Calculated properties

rutile WO₂ in P4₂/mnm by r2SCAN → ΔEf -2.01 eV per atom [measured: WO2 (P21/c): formation enthalpy -589.6 kJ/mol (298 K, Kubaschewski thermochemical tables)]